| Compound | Symmetry | Case | Functional | Remark | Result | experimental value |
|---|---|---|---|---|---|---|
| CeCuSi | P6_3/mmc, No. 194 | - | MACE-MPA-0 (machine-learned potential) | - | Hill shear modulus 39.37 GPa; Hill Young's modulus EH 100.3 GPa; second-order elastic constant C11 142.3 GPa; second-order elastic constant C12 42.47 GPa; second-order elastic constant C13 56.34 GPa; second-order elastic constant C33 85.02 GPa | - |
| Ni2AgPb | I4/mmm, No. 139 | - | vdW-DF2 | doubtful: it includes the strain energy of another functional's geometry | formation enthalpy 0.4 eV atom⁻¹ | - |
| Fe4Co2SiGe | P-4m2 | 1 + 1 superlattice | OFR2 | doubtful: it includes the strain energy of another functional's geometry | formation enthalpy -0.3 eV atom⁻¹ | - |
| CoIr2PdSi4 | Pm, No. 6 | - | v2-sregTM | - | computed band-gap energy 0.0 eV | - |
| CeAuGe | P63mc | - | TM | - | density of states N(E) averaged over approximately EF ± 0.4 eV 1.303 states/eV per atom; spin polarization near the Fermi level 70.55 %; highest spin moment of any atom 0.892 Bohr magnetons | ordered moment = 1.1 μB (for Ce, neutron powder diffraction) |
| IrAl2 | Fm-3m | - | DFT-LDA | - | cell volume per atom 16 Å³ per atom | - |
| ordered K0.5Na0.5NbO3 | P4mm, No. 99 | 1/1 superlattice | GGA-PBEsol | - | power reflection coefficient at 589 nm 20.91 %; index of refraction at 589 nm 2.685; imaginary refractive index (589 nm) 0.000; index of refraction at 193 nm 1.214; imaginary refractive index (193 nm) 0.401 | K0.5Na0.5NbO3 (alloy, Amm2): refractive index = 2.23 (film, at 670 nm, along c, 298 K, approximate value, waveguide refractometry) |
| Er2BiSe | R-3m, No. 166 | - | SevenNet-0 (machine-learned potential) | - | formation enthalpy -1.3 eV atom⁻¹ | - |